Computed values

ZrSnS4, sheet, +1% biaxial strain in its plane; DFT-PBEsol; electron affinity 6.3 eV
TaSnPt$_{2}$Te$_{8}$ in P2/m; rev-vdW-DF2; volume 28 Å³/atom
HfSi4Ge5 in I-4m2; DFT-PBE; volume 23 Å³/atom
L11 CoPt in R-3m; DFT-PBE; density of states within about 0.2 eV of the Fermi level 1.010 states/eV per atom; mean Fermi velocity 4.060 10⁵ m/s; spin polarisation near the Fermi level -63.40 %; largest spin moment on one atom 1.878 μB; vs observed: CoPt (CuAuI type, P4/mmm): ordered moment = 1.6 μB (for Co, atomically ordered)
PbH$_{2}$ in Pnma; vdW-DF-C09; volume 16 Å³/atom
HfPtSi in Pnma, -1.5% uniaxial strain along [001]; PET-OMat-S+D3(BJ) (machine-learned potential); volume 16 Å³/atom; vs observed: unstrained HfPtSi (Pnma): volume = 15.91 Å³/atom (diffraction)
InGaCdO$_{4}$ in R3m; r²SCAN+D3(BJ); calculated smallest direct gap 1.184 eV
TaP in P$\bar{6}$m2; DFT-PBE; density 11.05 g/cm³; mean distance to the nearest neighbour 2.541 Å; lattice constant a 3.320 Å; lattice constant c 3.335 Å; mean distance from the Ta site to its 6 nearest neighbours 2.541 Å; vs observed: TaP (tetragonal, I41md): density = 11.15 g/cm³
berlinite AlPO$_{4}$ in P3$_{1}$21; DFT (LDA); calculated band gap 5.3 eV; vs observed: AlPO4 (phase not stated): optical gap = 8.1 eV
CdHgZn2S4 in P3m1, +2.4% biaxial strain in the (0001) plane, other dimensions held; PBEsol0; calculated smallest direct gap 2.091 eV
LiAlBr4, 2D form; DFT-PBEsol; electron affinity 3.6 eV
Ga4NPAs2 in Fmm2; GFN1-xTB (tight binding); energy relative to the I-4 order 8.624 meV/atom
ordered KTa$_{0.5}$Nb$_{0.5}$O$_{3}$ in P4/mmm, biaxial ε$_{∥}$ = -1%, (001) plane; DFT-PBEsol; volume 12 Å³/atom
SiC in Cm, +1.6% strain along [010], no Poisson relaxation; DFT-PBE; density of states within about 0.2 eV of the Fermi level 0.194 states/eV per atom; energy relative to the unstrained cell 2.393 meV/atom; uniaxial stress, positive in tension 4.178 GPa
Li$_{4}$ScNbN$_{4}$ in P2/m; DFT-r2SCAN; mean electron mass 0.61 m_e
NiGa$_{2}$SnO$_{6}$ in P$\bar{6}$m2; DFT-r2SCAN (remark: doubtful: it includes the strain energy of another functional's geometry); energy of formation -1.5 eV/atom
3R-CuAlO$_{2}$; DFT-PBE; mean electron mass 0.61 m_e
ZrSnSe$_{4}$ in P2/m, biaxial ε$_{∥}$ = -3%, (100) plane; PBE+D3(BJ) (remark: doubtful: the k-mesh, or the interpolation on it, may be too coarse); density of states within about 0.2 eV of the Fermi level 0.229 states/eV per atom
MgO in P4$_{2}$/mnm; DFT-PBEsol; calculated band gap 3.4 eV; vs observed: MgO (cubic, Fm-3m): band gap = 7.5 eV
HfSnTe3S in Pm; rev-vdW-DF2 (remark: doubtful); density of states within about 0.2 eV of the Fermi level 0.222 states/eV per atom
YScAlN$_{3}$ in P3m1, -0.8% strain applied along the [1$\bar{1}$00] axis; DFT-PBE; lattice constant a 3.193 Å; lattice constant c 7.780 Å; density 4.877 g/cm³; mean distance to the nearest neighbour 2.210 Å; shortest distance from Y to its first shell of neighbours 2.354 Å; longest distance from Y to its first shell of neighbours 2.364 Å
ZrS$_{2}$, sheet, biaxial strain ε$_{∥}$ = +1.5%; WC; ionization energy 6.9 eV
fcc Ru; PET-MAD-S 1.6 (machine-learned potential); volume 14 Å³/atom; vs observed: Ru (P63/mmc): volume = 13.55 Å³/atom (diffraction)
CuBiS2 in Pnma, +2.4% biaxial strain in the (001) plane; DFT-PBE; longest distance from S to its first shell of neighbours 2.614 Å